compound  space group  system  observed  method  remark  result
iron monoaluminide  Imma, No. 74  (001) in-plane biaxial strain of +2%  unstrained FeAl (Pm-3m): volume = 12.32 Å³/atom (diffraction)  HSE  doubtful: it relaxed to a cell whose proportions differ from the given one's by over 8%  volume 13.6 Å³ per atom
BaRh<sub>2</sub>GaAs  I4mm, No. 107  (100) in-plane biaxial strain of -1%  -  r²SCAN  without LO-TO splitting  highest zone-center phonon frequency 266 cm⁻¹
La<sub>3</sub>BiS<sub>3</sub>  C2/m, No. 12  -  -  r2SCAN+D3(BJ)-ATM  -  computed band gap 1.15 eV
Hf4N4At3Br  Fmm2  -  -  rVV10  -  volume 24.7 Å³ per atom
MgLa<sub>2</sub>GaN  P4/mmm, No. 123  -  -  r²SCAN  -  lattice constant a 5.134 Å; lattice constant c 4.321 Å; density 5.627 g/cm³; mean distance to the nearest neighbour 2.562 Å; mean distance from Ga to its 12 nearest neighbours 3.447 Å
Fr2CsScF6  I4/m  -  -  HSE  -  computed band gap 8.02 eV
LiC<sub>2</sub>HO<sub>2</sub>  P-1, No. 2  -  -  HSE06+BSE  doubtful: the step to a band edge, which was taken from another method's bands, may not hold here  energy of the lowest bright exciton 3.700 eV
NaBaAs  P4/nmm  -  -  PET-OMat-S (machine-learned potential)  -  volume 31.0 Å³ per atom